Task: estimate the DFT (PBE) result for an atomically thin sheet of TiSnS₄ (strained +2% along both in-plane axes).
Answer: average nearest-neighbour interatomic distance 2.501 angstrom, vertical height h between the lowest and highest atoms 2.840 angstrom, shortest Sn nearest-neighbour distance 2.566 angstrom and maximum first-shell bond length around tin 2.643 angstrom

Task: estimate the DFT-LDA result for Chevrel-phase Mo₆PbS₈.
Answer: enthalpy of formation -0.93 eV per atom

Q: What does DFT (PBE) give for TiSiC₂ (space group P6₃mc, no. 186)?
A: The harmonic mean of the directional hole effective masses is 0.554 m_e.

Q: What does optB88-vdW give for W₂SiGe (space group C2/m, no. 12)?
A: The mean density of states in a window of roughly ±0.2 eV centred on EF is 0.684 states/eV per atom and the average vF is 6.458 10⁵ m/s.

Q: What does DFT (PBE) give for Na₃LiBrCl₃ (space group Imm2, no. 44)?
A: The electron band mass is 0.47 m_e.

Q: What does HSE06@PBE give for Ga₂Al₂PAs₃ (space group P4̄m2, no. 115) (biaxial ε∥ = +0.5%, (001) plane)?
A: The calculated E_gap is 1.91 eV.

Q: What does PBE+D3(BJ) give for Mo₃ReS₈ (space group P6̄m2, no. 187)?
A: The cell volume per atom is 17.1 Å3/atom.

Task: estimate the DFT (PBEsol) result for YNMO (space group P6̄m2, no. 187) (remark: doubtful).
Answer: mean density of states in a window of roughly ±0.2 eV centred on EF 0.232 states/eV per atom and DOS spin polarization near EF 27.83 %

Task: estimate the PBE+U result for Li₂NiV₃O₁₀ (space group Pm, no. 6).
Answer: total magnetic moment per atom 0.19 μ_B/atom

Task: estimate the DFT (PBEsol) result for Ba2TiVO6 (space group P4/mmm) (+2% uniaxial strain along [001]).
Answer: total magnetic moment per atom 0.07 μ_B/atom

Q: What does DFT (PBEsol) give for YAu₂Tl (space group Fm3̄m, no. 225) (at 1 GPa) (remark: without LO-TO splitting)?
A: The highest optical phonon frequency at Γ is 135 cm-1.

Q: What does DFT (PBEsol) give for Ag₂ClBr (space group P3m1, no. 156)?
A: The theoretical density is 5.047 g/cc, the average nearest-neighbour interatomic distance is 2.578 angstrom, the lattice parameter a is 4.274 angstrom, the c lattice constant is 6.888 angstrom and the mean distance between the silver site and the 4 closest atoms is 2.608 angstrom.

Task: estimate the DFT (r2SCAN) result for simple cubic arsenic.
Answer: cell volume per atom 19.8 Å3/atom
In experiments on As (R-3m), the volume is 21.52 Å³/atom (299 K, diffraction).

Q: What does DFT (PBE) give for shandite (Ni₃Pb₂S₂)?
A: The cell volume per atom is 18.4 Å3/atom.
In experiments on Ni3Pb2S2 (R-3m), the volume is 17.51 Å³/atom (diffraction).

Task: estimate the PET-OMAD-S (machine-learned potential) result for SnSi₅C₄Ge₂ (space group P3m1, no. 156).
Answer: cell volume per atom 14.2 Å3/atom

Q: What does PBE+U give for GdPt4Ge12 (space group Im-3)?
A: The lattice parameter a is 8.724 angstrom.

Task: estimate the WC result for rhombohedral KNbO3 (space group R3m).
Answer: Hill shear modulus 58.10 GPa, VRH-averaged elastic modulus E 153.8 GPa, Hill-averaged Poisson ratio 0.323, longitudinal wave velocity of the polycrystalline aggregate 6.915 km s⁻¹, polycrystalline transverse sound velocity 3.534 km s⁻¹ and θD from the mean sound velocity 503.3 K

Task: estimate the DFT-LDA result for Li2TaNbO6 (space group R-3) (+4.5% biaxial strain in the (0001) plane) (remark: doubtful).
Answer: harmonic mean of the directional hole effective masses 1.981 m_e

Q: What does DFT (PBEsol) give for α-aluminum fluoride (space group R3̄c, no. 167) (biaxial ε∥ = +1%, (0001) plane)?
A: The cell volume per atom is 11.4 Å3/atom.
As measured, unstrained AlF3 (R-3c) has a volume of 10.90 Å³/atom (diffraction).

Task: estimate the SCAN result for NbPt6Si6 (space group P6/mmm) (at 10 GPa).
Answer: mean density of states in a window of roughly ±0.4 eV centred on EF 0.454 states/eV per atom

Q: What does hybrid DFT (HSE06) give for an atomically thin sheet of lithium tetrachloroaluminate?
A: The calculated E_gap is 5.99 eV.

Q: What does DFT (PBE) give for Al₄As₃Sb (space group Pmm2, no. 25) (biaxial ε∥ = -1.6%, (100) plane)?
A: The lowest zone-center optical phonon frequency (negative if imaginary) is 66.15 cm-1.

Task: estimate the r2SCAN+rVV10 result for pyrite-type palladium diselenide (relaxed from the pyrite structure).
Answer: structural energy difference relative to the Pbca form 0.000 meV per atom, Hill-averaged Poisson ratio 0.411, longitudinal wave velocity of the polycrystalline aggregate 4.086 km s⁻¹, polycrystalline transverse sound velocity 1.592 km s⁻¹ and θD from the mean sound velocity 198.2 K

Task: estimate the PET-MAD-S 1.6 (machine-learned potential) result for Hf₂Zr₂C₃P (space group R3̄m, no. 166).
Answer: cell volume per atom 14.1 Å3/atom

Q: What does DFT (r2SCAN) give for hexagonal-diamond germanium (+3.6% (101̄0) biaxial strain, out-of-plane dimension fixed)?
A: The lowest zone-center optical phonon frequency (negative if imaginary) is 62.86 cm-1.

Q: What does hybrid DFT (HSE06) give for ZrSSe (space group P3m1, no. 156) (-1.2% uniaxial deformation along [112̄0])?
A: The calculated lowest direct band-gap energy E_dir is 1.881 eV.

Task: estimate the DFT-LDA result for Sc₂InN₃ (space group C2/m, no. 12).
Answer: shortest Sc nearest-neighbour distance 2.155 angstrom and maximum first-shell bond length around scandium 2.270 angstrom

Q: What does RPBE give for tetragonal germanium dioxide?
A: The cell volume per atom is 10.0 Å3/atom.
Experimentally, GeO2 (P42/mnm) has a volume of 9.23 Å³/atom (diffraction).

Task: estimate the hybrid DFT (HSE06) result for Bi₂S₂Se (space group P3̄m1, no. 164).
Answer: calculated lowest direct band-gap energy E_dir 1.362 eV

Q: What does WC give for Zr₂MoWSi₈ (space group C222, no. 21)?
A: The mean density of states in a window of roughly ±0.4 eV centred on EF is 0.313 states/eV per atom.

Task: estimate the PET-OMAD-S (machine-learned potential) result for SnTiN₂ (space group R3̄m, no. 166).
Answer: bulk modulus B0 162 GPa

Q: What does PBEsol+D3(BJ) give for rock-salt potassium bromide (at 2 GPa)?
A: The electron band mass is 0.35 m_e.
Measurements on KBr (Fm-3m) at ambient pressure find an electron mass of 0.7 m_e (polaron mass, low temperature, cyclotron resonance).